- InBSb2 (R3m): DFT-PBEsol density of states N(E) averaged over approximately EF ± 0.2 eV 0.221 states/eV per atom
- Rh2InGe3 (Fmm2): DFT-PBE V/N 17.2 Å³ per atom
- RbFeSiO4 (Pna21): PBE+U calculated gap between occupied and unoccupied bands at the sampled k-points (may overestimate the band gap, reported as 0 below 0.1 eV) 3.24 eV
- WMo3Se8 (Pmm2), +1.5% biaxial strain in the (010) plane: optB88-vdW calculated bandgap 0.77 eV
- SrInSn (P63/mmc): DFT (r2SCAN) (remark: without LO-TO splitting) highest phonon wavenumber at q = 0 (without LO–TO splitting) 165 cm-1
- α-LiAlO2 (R-3m), -1.5% uniaxial strain along [0001]: GW (G0W0@PBE) calculated direct band gap 9.125 eV
- InBi (P63/mmc): PW91 (remark: doubtful: it includes the strain energy of another functional's geometry) total-energy difference E − E_F-43m 77.83 meV per atom
- InAl2P2As (P3m1): MS2 V/N 22.8 Å³ per atom
- Nb6CN2 (P-3m1): rSCAN calculated bandgap 0.00 eV
- cinnabar (HgS) (P3221): PBE+D3(BJ) a 4.175 Å, unit-cell parameter c 9.513 Å, calculated density 8.072 g/cm^3, average nearest-neighbor distance 2.399 Å [experiment: a = 4.145, c = 9.496 Å (cinnabar), density 8.09 g/cm³ (red, 298 K)]
- cubic AlN (F-43m): DFT-PBEsol Voigt–Reuss–Hill shear modulus 117.4 GPa, isotropic Young's modulus in the Voigt–Reuss–Hill (VRH) scheme 295.1 GPa, c11 286.8 GPa, c12 159.8 GPa, c44 176.9 GPa [experiment: AlN (P63mc): shear modulus 131 GPa (ceramic, average over several tests, plate impact tests), Young's modulus 310 GPa (ceramic, 99.8% pure)]
- HfZr3O8 (C2/m), pressure: 16 GPa: DFT (LDA) CBM effective mass 0.68 mₑ
- rhombohedral CrBr3, under uniaxial strain of -1.5% in the [1-100] direction: rev-vdW-DF2 a 6.257 Å, unit-cell parameter c 18.27 Å, calculated density 4.649 g/cm^3, average nearest-neighbor distance 2.497 Å, shortest bond length from Br to its first coordination sphere 2.496 Å, maximum first-shell Br–neighbour separation r_max 2.507 Å [experiment: unstrained CrBr3 (R-3): density 4.68 g/cm³; unstrained CrBr3 (rhombohedral BiI3-type, R-3): a = 6.302 Å]
- Cu4SiCO6 (C2), pressure: 8 GPa: rSCAN calculated bandgap 1.66 eV
- Hg6PBi (P-6m2): DFT (LDA) (remark: doubtful: it relaxed to a cell whose proportions differ from the given one's by over 8%) V/N 20.9 Å³ per atom
- InGa3N4 (P3m1): PBE0 calculated direct band gap 2.519 eV [experiment: In0.25Ga0.75N (alloy, wurtzite, P63mc): band gap 2.71 eV (film, spectroscopic ellipsometry)]